Simulation summary

RuSe2 (Pa-3, #205) by MACE-MPA-0 (machine-learned potential) => volume 18 Å³ per atom [lab value: volume = 17.42 Å³/atom (diffraction)]
MoH (P42/mmc, #131), F atom occupying a H lattice site (FH), 25% F substitution by r²SCAN => density of states within about 0.4 eV of the Fermi level 0.458 states/eV per atom
MoZrTe8 (P422, #89), (100) surface, 13.1 Å thick by PBE => density of states within about 0.2 eV of the Fermi level 0.651 states/eV per atom
SnSrS3 (Pnma, #62), (010) surface, 7.7 Å thick by LDA (remark: doubtful: it includes the strain energy of another functional's geometry) => surface energy 0.8 J/m²
Bi3SbTe6 (Cm, #8) by r2SCAN+D3(BJ) => formation energy -0.2 eV per atom
rock-salt NbC (Fm-3m), (110) surface, 12.6 Å film by PBE (remark: doubtful: it includes the strain energy of another functional's geometry) => surface energy 3.1 J/m² [lab value: NbC (Fm-3m): mean surface energy = 2.35 J/m²]
Ge2SSe3 (C2), As substituting for Se (site 1 of 2), 8.33% As by r²SCAN => net spin moment of the cell 1 μB, largest spin moment on one atom 0.344 μB
VTiO4 (P-421m, #113), neutral interstitial H (H_i), supercell of 24 atoms by PBEsol => largest shift of a host atom 0.269 Å
B12AsP (R3m, #160) by PET-OMat-S (machine-learned potential) => shear modulus (Hill average) 163.6 GPa, Young's modulus (Hill average) 378.6 GPa, highest zone-centre vibration of the computed cell 1013 cm⁻¹, energy of mixing from B6P and B6As in the R-3m structure 4.378 meV/atom, Poisson's ratio (Hill average) 0.157, longitudinal speed of sound in a polycrystal 11.40 km/s
CsK3Br4 (Im-3m), S substituting for Br, 1 in 16 by PET-OMat-S+D3(BJ) (machine-learned potential) => substitution energy 2.8 eV
GaSe, free-standing 2D crystal by PBE => calculated widest gap near the Fermi level 1.824 eV, calculated gap between filled and empty levels 1.824 eV
MnCoSi (Pnma), (010) surface, 5.3 Å film by LDA => surface energy 3.0 J/m²
ordered InTe0.5Se0.5 (Pmn21, #31) by PBEsol+D3(BJ) (remark: doubtful: it includes the strain energy of another functional's geometry) => energy of mixing from InSe and InTe in the Pnnm structure 18.41 meV/atom
Al3Co (R-3m, #166), (11-20) surface, 7.0 Å thick by r²SCAN (remark: doubtful) => work function 4.2 eV
ordered Hf0.5Zr0.5N (I41/amd, #141), neutral N monovacancy (VN), supercell of 32 atoms by PBEsol => mean outward shift of the defect site's first shell of neighbours 0.029 Å, largest shift of a host atom 0.047 Å
B11 CuTi, (110) surface, 6.6 Å thick by PBE => density of states within about 0.2 eV of the Fermi level 0.998 states/eV per atom